Computed values

With r2SCAN+rVV10, we obtain for TiSi2-type Ge2Ti a near-Fermi-level density of states (DOS, window half-width ≈ 0.2 eV) of 0.340 states/eV per atom.
Calculations on the titanium chromium carbide TiCrC2 (R-3m, No. 166) (-3.6% uniaxial strain parallel to [0001]) with GGA-PBE yield a near-Fermi-level density of states (DOS, window half-width ≈ 0.2 eV) of 0.629 states/eV per atom, an average electron speed at the Fermi level of 2.539 10⁵ m/s, a total energy per atom referenced to zero strain of 17.81 meV atom⁻¹ and a uniaxial normal stress (compression negative) of -16.63 GPa.
Calculations on fcc Pt with GGA-PBE yield a near-Fermi-level density of states (DOS, window half-width ≈ 0.2 eV) of 1.901 states/eV per atom, an average electron speed at the Fermi level of 4.074 10⁵ m/s, a modulus of rigidity (Hill average) of 54.67 GPa, an aggregate Young's modulus Y (VRH) of 152.9 GPa, a second-order elastic constant C11 of 308.0 GPa and a second-order elastic constant C12 of 221.1 GPa. Experiment gives it a shear modulus of 64 GPa (fcc), a Young's modulus of 170 GPa (fcc), a C11 of 347 GPa (cubic, single crystal, 298 K) and a C12 of 251 GPa (cubic, single crystal, 298 K).
Calculations on the iridium vanadium oxide IrV3O6 (R3m, No. 160) with GGA-PBE yield a near-Fermi-level density of states (DOS, window half-width ≈ 0.2 eV) of 0.628 states/eV per atom.
Calculations on GeNbSiTa (Pmm2, No. 25) (1.5 GPa) with GGA-PBEsol yield a near-Fermi-level density of states (DOS, window half-width ≈ 0.2 eV) of 0.371 states/eV per atom.
Calculations on the platinum palladium nickel silicide PtPdNi2Si4 (Pm, No. 6) with rSCAN yield a near-Fermi-level density of states (DOS, window half-width ≈ 0.2 eV) of 0.236 states/eV per atom.
With rev-vdW-DF2, we obtain for AlGaSe2Te (R3m) (on the lattice of ScGaSe2Te) a near-Fermi-level density of states (DOS, window half-width ≈ 0.2 eV) of 0.307 states/eV per atom.
Calculations on AlAsGaN (P3m1, No. 156) (in the GaAlNP lattice) with PBE+SOC yield a near-Fermi-level density of states (DOS, window half-width ≈ 0.2 eV) of 0.086 states/eV per atom.
With GGA-PBEsol, we obtain for full-Heusler Co2SnTi a near-Fermi-level density of states (DOS, window half-width ≈ 0.2 eV) of 0.450 states/eV per atom, an average electron speed at the Fermi level of 2.597 10⁵ m/s, a spin polarization near the Fermi level of 26.43 % and a largest on-site spin moment of 0.983 Bohr magnetons. When it is measured, the ordered moment is 1.03 μB (for Co, Moment per Co).
With MS2, we obtain for the tungsten manganese boride WMnB8 (P2/m, No. 10) a near-Fermi-level density of states (DOS, window half-width ≈ 0.2 eV) of 0.098 states/eV per atom, a spin polarization near the Fermi level of 7.46 % and a largest on-site spin moment of 0.631 Bohr magnetons.
Calculations on rock-salt CV with DFT-LDA yield a near-Fermi-level density of states (DOS, window half-width ≈ 0.2 eV) of 0.532 states/eV per atom and an average electron speed at the Fermi level of 4.871 10⁵ m/s.
With rSCAN, we obtain for Heusler LiAg2In (Fm-3m) a near-Fermi-level density of states (DOS, window half-width ≈ 0.2 eV) of 0.265 states/eV per atom and an average electron speed at the Fermi level of 13.03 10⁵ m/s.
With GGA-PBE, we obtain for the Pb-Cd compound Pb2Cd (I4/mmm, No. 139) (remark: doubtful) a near-Fermi-level density of states (DOS, window half-width ≈ 0.2 eV) of 0.376 states/eV per atom.
Calculations on the cobalt silver silicide CoAgSi2 (Pmn2_1, No. 31) (6 GPa) with r²SCAN yield a near-Fermi-level density of states (DOS, window half-width ≈ 0.2 eV) of 0.359 states/eV per atom.
With PW91, we obtain for the Ni-In-Al compound Ni4In3Al3 (P2/m, No. 10) (-1.2% uniaxial strain parallel to [100]) a near-Fermi-level density of states (DOS, window half-width ≈ 0.2 eV) of 0.316 states/eV per atom.
Calculations on the Lu-Hg compound LuHg (Pm-3m, No. 221) (in the LuAu lattice) with GGA-PBE yield a near-Fermi-level density of states (DOS, window half-width ≈ 0.2 eV) of 0.735 states/eV per atom, an average electron speed at the Fermi level of 4.871 10⁵ m/s, a modulus of rigidity (Hill average) of 36.80 GPa, an aggregate Young's modulus Y (VRH) of 99.39 GPa, a second-order elastic constant C11 of 135.2 GPa and a second-order elastic constant C12 of 98.68 GPa.
Calculations on NaCl-type CHf ((110) in-plane biaxial strain of -1.5%) with GGA-PBE yield a near-Fermi-level density of states (DOS, window half-width ≈ 0.2 eV) of 0.143 states/eV per atom, a total energy per atom referenced to zero strain of 10.44 meV atom⁻¹ and a mean biaxial stress (tension positive) of -8.543 GPa.
With r²SCAN, we obtain for the magnesium lanthanum bismuth oxide MgLa2BiO6 (R-3, No. 148) (8 GPa) a near-Fermi-level density of states (DOS, window half-width ≈ 0.2 eV) of 0.428 states/eV per atom.
With GGA-PBEsol, we obtain for TiTaGe2 (Pmm2) a near-Fermi-level density of states (DOS, window half-width ≈ 0.2 eV) of 0.449 states/eV per atom, an average electron speed at the Fermi level of 5.755 10⁵ m/s, a modulus of rigidity (Hill average) of 68.33 GPa, an aggregate Young's modulus Y (VRH) of 179.4 GPa, a Poisson's ratio (Voigt–Reuss–Hill average) of 0.312 and a v_L (polycrystal) of 5.093 km/s.
Calculations on the Al-Ag compound AlAg (C2/m, No. 12) with GGA-PBEsol yield a near-Fermi-level density of states (DOS, window half-width ≈ 0.2 eV) of 0.225 states/eV per atom.
With GGA-PBE, we obtain for the lanthanum ruthenium silicide LaRu3Si2 (P6/mmm, No. 191) ((10-10) in-plane biaxial strain of -1%) a near-Fermi-level density of states (DOS, window half-width ≈ 0.2 eV) of 0.864 states/eV per atom.
Calculations on BiGaO2Te (I4mm, No. 107) (in the ScBiO2Te lattice) with DFT-LDA yield a near-Fermi-level density of states (DOS, window half-width ≈ 0.2 eV) of 0.274 states/eV per atom.
With LDA (VWN), we obtain for the niobium nitride NbN (P6_3/mmc, No. 194) (in the HfN lattice) a near-Fermi-level density of states (DOS, window half-width ≈ 0.2 eV) of 0.319 states/eV per atom.
With PBE+D3(BJ), we obtain for GeN2Zn (P-6m2, No. 187) a near-Fermi-level density of states (DOS, window half-width ≈ 0.2 eV) of 0.371 states/eV per atom.
Calculations on the Ni-Cu compound NiCu5 (R-3m, No. 166) (in the PtCu5 lattice) with rev-vdW-DF2 yield a near-Fermi-level density of states (DOS, window half-width ≈ 0.2 eV) of 0.538 states/eV per atom.
Calculations on NbS4Sb (P-6m2, No. 187) with GGA-PBEsol yield a near-Fermi-level density of states (DOS, window half-width ≈ 0.2 eV) of 0.633 states/eV per atom.
With revPBE+D3(BJ), we obtain for AuBiAsF (P3m1) (remark: doubtful: the cell's symmetry or starting geometry may have kept it from a lower structure) a near-Fermi-level density of states (DOS, window half-width ≈ 0.2 eV) of 0.534 states/eV per atom and an average electron speed at the Fermi level of 5.267 10⁵ m/s.
With r²SCAN, we obtain for the Mn-Ni-Co compound MnNi2Co (P3m1, No. 156) a near-Fermi-level density of states (DOS, window half-width ≈ 0.2 eV) of 0.821 states/eV per atom, an average electron speed at the Fermi level of 3.036 10⁵ m/s, a spin polarization near the Fermi level of -42.84 % and a largest on-site spin moment of 2.902 Bohr magnetons.
Calculations on GeSiTa2 (Pmmm, No. 47) with DFT-LDA yield a near-Fermi-level density of states (DOS, window half-width ≈ 0.2 eV) of 0.403 states/eV per atom and an average electron speed at the Fermi level of 8.276 10⁵ m/s.
With r²SCAN, we obtain for IrSi2 (Fm-3m) (+2.4% uniaxial strain along [001]) a near-Fermi-level density of states (DOS, window half-width ≈ 0.2 eV) of 0.314 states/eV per atom, an average electron speed at the Fermi level of 8.662 10⁵ m/s, a total energy per atom referenced to zero strain of 0.529 meV atom⁻¹ and a uniaxial normal stress (compression negative) of 0.756 GPa.
Calculations on NiFe (P4mm) (-1.5% biaxial strain in the (001) plane, other dimensions held) with GGA-PBE yield a near-Fermi-level density of states (DOS, window half-width ≈ 0.2 eV) of 0.731 states/eV per atom, a spin polarization near the Fermi level of -37.10 %, a largest on-site spin moment of 2.590 Bohr magnetons, a total energy per atom referenced to zero strain of 6.842 meV atom⁻¹ and a mean biaxial stress (tension positive) of -6.133 GPa. Experimentally, unstrained NiFe (alloy, Fm-3m) has an ordered moment of 2.6 μB (for Fe, neutron diffuse scattering).
Calculations on CaNSbZn2 (Pmmm, No. 47) (3 GPa) with GGA-PBE yield a near-Fermi-level density of states (DOS, window half-width ≈ 0.2 eV) of 0.273 states/eV per atom.